Compound & Symmetry & Case & Method & Remark & Result & lab value \\
\hline
NbMoSiC & P-6m2, hexagonal & - & DFT-PBEsol & - & mass per unit volume 7.260 g/cc; mean nearest-neighbor separation 2.267 angstrom; unit cell dimension a 3.155 angstrom; lattice parameter c 12.15 angstrom; average nearest-neighbor distance at the 12-coordinate Si site 2.887 angstrom & - \\
rutile GeO2 & P42/mnm & - & DFT-PBEsol & - & bulk modulus K 231 GPa & bulk modulus 265 GPa (rutile type, K' fixed at 4, high-pressure X-ray diffraction) \\
3C-SiC & F-43m, cubic & uniaxial [110] strain of -1.2% & GFN1-xTB (tight binding) & - & atomic volume 11.2 Å^3/atom & unstrained SiC (F-43m): volume 10.35 Å³/atom (diffraction) \\
CdZnSe2 & P-4m2 & at 2 GPa & Stillinger-Weber (force field) & - & atomic volume 24.3 Å^3/atom & - \\
Ni3CdN & Pm-3m & - & DFT-r2SCAN & - & DOS near E$_F$ (about ±0.2 eV) 0.573 states/eV per atom; direction-averaged Drude plasma frequency 3.585 eV; ρ × λ (directional average) 13.60 10⁻¹⁶ Ω m² & - \\
LiBC & P63/mmc & +1% uniaxial strain along [1-100] & PBEsol on HSE06 bands+SOC & - & electron mobility averaged over all directions at 300 K 436.2 cm² V⁻¹ s⁻¹; longitudinal electron mobility (parallel to stress, 300 K) 369.2 cm² V⁻¹ s⁻¹; average electron mobility perpendicular to the stress at 300 K 469.7 cm² V⁻¹ s⁻¹; directionally averaged hole mobility at 300 K 114.8 cm² V⁻¹ s⁻¹; μ$_h$ along the stress axis at 300 K 92.73 cm² V⁻¹ s⁻¹; average hole mobility perpendicular to the stress at 300 K 125.8 cm² V⁻¹ s⁻¹ & - \\
LaZn & Pm-3m, cubic & -0.5% (110) biaxial strain & DFT-PBEsol & - & DOS near E$_F$ (about ±0.2 eV) 0.998 states/eV per atom; ⟨v$_F$⟩ 4.450 10⁵ m/s; direction-averaged Drude plasma frequency 5.102 eV; ρ × λ (directional average) 10.63 10⁻¹⁶ Ω m²; total energy per atom referenced to zero strain 0.406 meV atom⁻¹; ⟨σ$_∥$⟩ (tension positive) -0.561 GPa & - \\
CdTe & - & at 1 gigapascals & DFT-r2SCAN & - & effective mass of electrons 0.09 m0 & CdTe (F-43m) at ambient pressure: electron mass 0.11 m_e (density-of-states) \\
cubic antiperovskite MgCNi$_3$ & - & - & DFT (LDA) & - & atomic volume 10.4 Å^3/atom & - \\
CuAgBr2 & P4/mmm & - & r2SCAN+rVV10 & doubtful: it includes the strain energy of another functional's geometry & mixing energy relative to AgBr and CuBr in the Fm-3m structure 47.16 meV atom⁻¹ & - \\
GaN & - & - & DFT-PBEsol & - & C$_{33}$ 383.8 GPa; C$_{44}$ 91.03 GPa; Poisson's ratio from the Hill-averaged bulk and shear moduli 0.263; empirical Vickers hardness estimate 16.14 GPa; polycrystalline longitudinal sound velocity 7.374 km s⁻¹; shear sound speed (polycrystalline) 4.181 km s⁻¹ & C33 398 GPa (wurtzite, single crystal, bulk), C44 105 GPa (298 K), Poisson's ratio 0.255 (isotropic average of measured elastic constants), Vickers hardness 12 GPa, longitudinal speed of sound 8 km/s (wurtzite), transverse speed of sound 4.444 km/s (single crystal, average of measured single-crystal elastic constants) \\
IrCu & P4/mmm, tetragonal & - & MACE-MPA-0 (machine-learned potential) & - & bulk modulus K 217 GPa & - \\
CsRbO6Br2 & R3m & - & WC & - & effective mass of electrons 0.74 m0 & - \\
MgScB$_4$ & Pmmm, orthorhombic & - & DFT-PBEsol & - & bulk modulus K 177 GPa & - \\
alpha-MoB$_2$ & - & - & DFT-PBEsol & - & Debye temperature from elastic constants 759.0 K & MoB2 (phase not stated): Debye temperature 534 K (calorimetric, low temperature, acoustic modes only convention, low-temperature heat capacity) \\
CaWO$_4$ & I4$_1$/amd, tetragonal & - & DFT-PBEsol & - & effective mass of electrons 1.12 m0 & - \\
AlNbC$_2$ & P-6m2, hexagonal & - & DFT-PBEsol & doubtful & e-ph resistivity at 300 K (I ∥ ab) 46.89 μΩ·cm; ρ$_c$ (phonon-limited, 300 K) 59.34 μΩ·cm; electron-phonon coupling constant λ 0.203; conduction-electron mean free path at 300 K 10.72 nm & - \\
Al & Fm-3m & - & RPBE & - & atomic volume 16.7 Å^3/atom & volume 16.41 Å³/atom (diffraction) \\
rorisite (CaFCl) & P4/nmm & - & PET-OMAD-S (machine-learned potential) & - & bulk modulus K 58 GPa & - \\
Ga2AlPAs2 & I-4m2 & - & PBE+D4 & - & direction-averaged hole mass m$_h$ (harmonic mean) 0.173 m0 & - \\
NbW$_3$ & Fm-3m, cubic & - & DFT-PBEsol & - & polycrystalline longitudinal sound velocity 5.277 km s⁻¹; shear sound speed (polycrystalline) 2.800 km s⁻¹; Debye temperature from elastic constants 369.3 K & - \\
B2AsSb & P-4m2 & - & DFT-PBEsol & doubtful & effective mass of electrons 0.31 m0 & - \\
TiSiC$_2$ & P-4m2, tetragonal & -2.4% (110) biaxial strain & PET-MAD-S 1.6 (machine-learned potential) & - & total energy per atom referenced to zero strain 10.37 meV atom⁻¹; ⟨σ$_∥$⟩ (tension positive) -6.108 GPa & - \\
RhPtCuAl$_3$ & P4mm, tetragonal & - & DFT-PBEsol & - & DOS near E$_F$ (about ±0.2 eV) 0.356 states/eV per atom; direction-averaged Drude plasma frequency 5.025 eV; ab-plane unscreened plasma frequency 5.361 eV; free-carrier plasma energy in the c direction 4.274 eV; ρ × λ (directional average) 12.37 10⁻¹⁶ Ω m²; basal-plane resistivity scaling figure of merit (ρ$_{0λ}$) 10.96 10⁻¹⁶ Ω m² & - \\
CaF2-type PtGa$_2$ & - & -2% (110) biaxial strain & DFT (LDA) & - & DOS near E$_F$ (about ±0.2 eV) 0.385 states/eV per atom; ⟨v$_F$⟩ 10.27 10⁵ m/s & - \\
Pt2Si & I4/mmm & at 2.5 GPa & DFT-PBEsol & - & atomic volume 15.1 Å^3/atom & Pt2Si (I4/mmm) at ambient pressure: volume 15.49 Å³/atom (diffraction) \\
Co2ZrSi2 & I4/mmm & - & PET-OMAD-S (machine-learned potential) & - & C$_{44}$ 113.8 GPa; Poisson's ratio from the Hill-averaged bulk and shear moduli 0.255; polycrystalline longitudinal sound velocity 6.955 km s⁻¹; shear sound speed (polycrystalline) 3.990 km s⁻¹; Debye temperature from elastic constants 559.1 K & - \\
CsBrF$_6$ & R-3, rhombohedral & - & DFT-PBEsol & - & atomic volume 18.1 Å^3/atom & volume 17.48 Å³/atom (diffraction) \\
InAl2N2Sb & I-4m2 & - & PET-OMAD-S (machine-learned potential) & - & ΔE$_f$ -0.23 eV/atom & - \\
SrSn$_3$Te$_4$ & Pm-3m, cubic & - & DFT (LDA) & - & Debye temperature from elastic constants 210.4 K & - \\
BN & F-43m, cubic & -1% (111) biaxial strain & GLLB-SC & - & effective mass of electrons 0.39 m0 & - \\
TiAgCuRu & P4mm, tetragonal & keeping the TiAgCuAl lattice & DFT-PBEsol & - & computed band gap 0.00 eV & - \\